pyrite-type O2Zn, Re substituting for Zn (Re_Zn), substituted fraction x = 1/8 / HSE06 (remark: doubtful) / calculated largest energy gap near the Fermi level: 0.760 eV; vs experimental value: O2Zn (Pa-3): band gap 4.6 eV (nanostructure, optical absorption)
orthorhombic Mo3S6Se2W (space group Imm2) / GW (G0W0@r2SCAN) / calculated largest energy gap near the Fermi level: 1.186 eV / calculated E_LUMO − E_HOMO: 1.186 eV
cubic As3Rh (space group Im-3), Co substituting for Rh (Co_Rh), substituted fraction x = 1/8 / N12-SX / calculated largest energy gap near the Fermi level: 0.269 eV / calculated E_LUMO − E_HOMO: 0.269 eV
HfZr2S3Se3, sheet / HSEsol / calculated largest energy gap near the Fermi level: 1.507 eV / calculated E_LUMO − E_HOMO: 1.507 eV
monoclinic K2Se3Te (space group P21/c) / DD-r2SCANH / calculated largest energy gap near the Fermi level: 3.349 eV / calculated E_LUMO − E_HOMO: 3.349 eV
Mg3Y2Si3N8 (space group Pm), neutral Si vacancy (site 2 of 2), 32-atom cell / PBE0 / calculated largest energy gap near the Fermi level: 0.739 eV / calculated E_LUMO − E_HOMO: 0.000 eV / total magnetization of the cell: 4 μB / largest on-site spin moment: 0.658 μB
beta-Ga2O3 (space group C2/m), As substituting for Ga (4-fold site), 1 in 12 / DD-r2SCANH / calculated largest energy gap near the Fermi level: 4.095 eV / calculated E_LUMO − E_HOMO: 4.095 eV; vs experimental value: undoped Ga2O3 (monoclinic, C2/m): band gap 4.9 eV
GaAlTeSe (space group P3m1) / LDA / calculated largest energy gap near the Fermi level: 0.536 eV / calculated E_LUMO − E_HOMO: 0.536 eV